Calculated properties

Cs2NaBiBr6(110) surface [No. 225] | r2SCAN+rVV10 | valence band maximum below the vacuum level: 6.43 eV
beta-nickelous hydroxide, scheme: MBD-FI, parts: layers | HSE06 without dispersion (on r2SCAN+U+rVV10's structures) | HSE06 exfoliation energy without dispersion correction: 9.1 meV/Å^2
SrBiNiTaO6 [No. 146] | hybrid DFT (HSE06) | maximum local magnetic moment: 1.73 μB | μ0M: 0.00 T | FM stabilisation energy against the most favourable competing order: -4 meV per magnetic atom
NH4Mo3S6·NH3(001) surface [No. 1] | r2SCAN+rVV10 (remark: may be polar) | specific surface energy: 0.39 J/m2
Mg3ZnSc8Se16 [P2/m] | r2SCAN+rVV10 | ΔHf: -1.73 eV per atom
CaSc4O6(111) surface [No. 12] | DFT (r2SCAN) | specific surface energy: 1.42 J/m2
Ca2Hf9P12(001) surface [No. 12] | DFT (r2SCAN) | specific surface energy: 0.91 J/m2
NbS2Cl2 [No. 12] | optB86b-vdW | cell volume per atom: 21.6 Å3/atom [experiment: volume 21.90 Å³/atom (diffraction)]
Y7Co6Al5 [No. 26] | DFT (r2SCAN) | shear modulus: 38 GPa | elastic modulus: 96 GPa
Bi4Sb3Br21 [No. 146] | r2SCAN+rVV10 | bulk modulus K: 15 GPa
InGaSeS2(0001) surface [No. 164] | r2SCAN+rVV10 (remark: about 1.9 eV more on a face of like energy) | semi-local DFT ionization potential (IP): 5.42 eV | CBM depth below vacuum (semi-local functional): 3.90 eV
ordered PdTe1.5Se0.5 [No. 164] | DFT (r2SCAN) | ΔHf: -0.31 eV per atom